Computed values

α-VIr by DFT-LDA → V/N 13.1 Å^3/atom [lab value: volume = 13.67 Å³/atom (diffraction)]